PBE0@PBE predicts that ordered Cd0.5Mg0.5S (P3m1, #156) has a calculated direct gap Eg,dir of 3.698 eV.
HSE06@PBE predicts that rock salt lithium chloride (biaxially strained by -3% in the (110) plane) has a calculated direct gap Eg,dir of 7.848 eV. In the lab, unstrained LiCl (Fm-3m) shows a band gap of 9.5 eV (approximate, exciton absorption not clearly separated, optical absorption).
r²SCAN+rVV10 predicts that wurtzite zinc monoselenide (P6_3mc, #186) has a calculated direct gap Eg,dir of 1.962 eV. As measured, ZnSe (P63mc) has a band gap of 2.8 eV (wurtzite, 0 K, direct).
PBEsol+D3 predicts that LiMgAs (F-43m) has a calculated direct gap Eg,dir of 1.794 eV.
DFT-HSE06 predicts that vacancy-ordered double perovskite cesium hexaiodoplatinate(IV) has a calculated direct gap Eg,dir of 1.376 eV. In experiments on it, the optical gap is 1.3 eV (powder, UV-vis-NIR with integrating sphere).
DFT-PBE gives antifluorite disodium selenide (Fm-3m, #225) (biaxially strained by -1% in the (110) plane) a calculated direct gap Eg,dir of 2.128 eV.
TPSS predicts that Al3NP2 (P3m1, #156) (biaxially strained by +1.6% in the (11-20) plane) (remark: doubtful: the gap is so narrow that the bands may be crossed or inverted) has a calculated direct gap Eg,dir of 0.095 eV.
DFT-r2SCAN gives rhombohedral barium metatitanate a calculated direct gap Eg,dir of 3.053 eV. When BaTiO3 (P4mm) is measured, the smallest direct gap is 3.05 eV (298 K, optical absorption).
DFT-HSE06 gives zinc monosulfide (F-43m, #216) (in the ZnSe lattice) a calculated direct gap Eg,dir of 2.773 eV. In experiments on unstrained ZnS (β, F-43m), the band gap is 3.54 eV (300 K).
DFT-HSE06 predicts that SrMg2N2 (P-3m1) has a calculated direct gap Eg,dir of 2.925 eV.
DFT-HSE06 gives ScAl2N3 (I-4m2, #119) a calculated direct gap Eg,dir of 3.691 eV.
DFT-PBEsol gives CaCAs2 (R-3m) a calculated direct gap Eg,dir of 0.569 eV.
r²SCAN0 predicts that NaLi2Sb (Fm-3m) has a calculated direct gap Eg,dir of 3.669 eV.
rSCAN predicts that cubic cadmium(II) selenide (F-43m, #216) (biaxially strained by -0.8% in the (001) plane) has a calculated direct gap Eg,dir of 1.015 eV. When unstrained CdSe (zincblende, F-43m) is measured, the band gap is 1.7 eV (300 K).
rSCAN predicts that In2AlP3 (I-4m2) has a calculated direct gap Eg,dir of 1.770 eV.
r²SCAN+rVV10 predicts that Mg2Si (Fm-3m) (-1.5% uniaxial strain along [001]) has a calculated direct gap Eg,dir of 2.437 eV. As measured, unstrained Mg2Si (fluorite, Fm-3m) has a smallest direct gap of 2.1 eV (Γ15 to Γ1 transition, from optical spectra).
PBE0 predicts that gamma-copper monobromide has a calculated direct gap Eg,dir of 2.098 eV. In experiments on it, the band gap is 3.05 eV (zinc blende, 298 K).
GW (G0W0@PBE) gives B1 calcium monotelluride (biaxially strained by -2% in the (111) plane) a calculated direct gap Eg,dir of 3.784 eV.
DFT-HSE06 gives copper scandium oxide (R-3m, #166) (in the NaScO2 lattice) a calculated direct gap Eg,dir of 3.202 eV. As measured, unstrained CuScO2 (3-layer polytype, R-3m) has an optical gap of 3.88 eV (powder, UV-vis absorption spectra).
HSE06@PBE gives ordered Mg0.5Zn0.5O (R-3m, #166) (biaxially strained by +1.5% in the (0001) plane) a calculated direct gap Eg,dir of 4.661 eV. In experiments on Mg0.5Zn0.5O (alloy, P63mc), the band gap is 4.5 eV (film).
HSE06@PBE predicts that 3C-carborundum (F-43m, #216) (+1.2% uniaxial strain parallel to [110]) has a calculated direct gap Eg,dir of 5.657 eV. As measured, unstrained SiC (cubic, F-43m) has a smallest direct gap of 6.0 eV (300 K).
DFT-PBEsol gives otavite (CdCO3) (R-3c) a calculated direct gap Eg,dir of 3.694 eV.
DFT-r2SCAN predicts that AlBAs2 (P-4m2) (+2% biaxial strain in the (001) plane, other dimensions held) has a calculated direct gap Eg,dir of 0.947 eV.
HSE06@PBE predicts that rhombohedral perovskite KO3Nb has a calculated direct gap Eg,dir of 4.827 eV.
PBE0@PBE predicts that alpha-GeTe (R3m) (-0.75% biaxial strain in the (0001) plane) has a calculated direct gap Eg,dir of 1.570 eV.
HSE06@PBE gives CaC2 (I4/mmm) (+0.8% biaxial strain in the (100) plane) a calculated direct gap Eg,dir of 3.645 eV.
r²SCAN+D4 predicts that KO3Br (R3m, #160) (biaxially strained by +2.4% in the (0001) plane) has a calculated direct gap Eg,dir of 4.179 eV.
GLLB-SC predicts that InAl2N3 (P-3m1, #164) (in the GaAl2N3 lattice) has a calculated direct gap Eg,dir of 5.693 eV.
GW (G0W0@PBE) predicts that zinc blende boron monoarsenide (biaxially strained by +3% in the (001) plane) has a calculated direct gap Eg,dir of 3.589 eV. Experiment gives unstrained BAs (F-43m) a smallest direct gap of 4.12 eV (298 K, ellipsometry).
GW (G0W0@PBEsol) gives aluminium arsenide (under 2 GPa) a calculated direct gap Eg,dir of 3.132 eV. Experiment gives AlAs (zincblende, F-43m) at ambient pressure a smallest direct gap of 2.95 eV (300 K).
HSE06@PBE gives GaAlN2 (R3m) (at 3 GPa) a calculated direct gap Eg,dir of 4.156 eV.
DFT-PBEsol gives K2CuP (Cmcm, #63) a calculated direct gap Eg,dir of 1.158 eV.